cubic Hf3NbC4 (space group No. 221)
functional: MS-PBEl
average volume per atom: 12 Å³/atom

Nb2O5 (space group C2/m), +0.8% uniaxial strain along [100]
functional: PBEsol
average volume per atom: 18 Å³/atom
experiment: unstrained Nb2O5 (C2/m): volume = 14.64 Å³/atom (diffraction)

trigonal SrZrF6 (space group No. 149)
functional: r2SCAN
average volume per atom: 18 Å³/atom

rhombohedral BaMgAg2 (space group No. 166)
functional: AM05
average volume per atom: 28 Å³/atom

orthorhombic ordered W0.5Mo0.5Pt (space group No. 47)
functional: optB88-vdW
average volume per atom: 16 Å³/atom

monoclinic La2Pt2Mg (space group No. 12)
functional: r2SCAN
average volume per atom: 24 Å³/atom

Ti3Fe2In (space group P4/mmm)
functional: r²SCAN+rVV10
average volume per atom: 15 Å³/atom

YAgSSe (space group R-3m)
functional: PBEsol
average volume per atom: 22 Å³/atom

cubic Ti3Ni (space group No. 223)
functional: HSE06
average volume per atom: 15 Å³/atom

trigonal Hf2CN4 (space group No. 164), uniaxially strained by -1% along [0001]
functional: HSE06
average volume per atom: 12 Å³/atom

tetragonal ZnCu5 (space group No. 123)
functional: PBEsol
average volume per atom: 12 Å³/atom

triclinic FeNbVO6 (space group No. 1)
functional: SevenNet-l3i5 (machine-learned potential)
remark: doubtful: it relaxed to a cell whose proportions differ from the given one's by over 8%
average volume per atom: 12 Å³/atom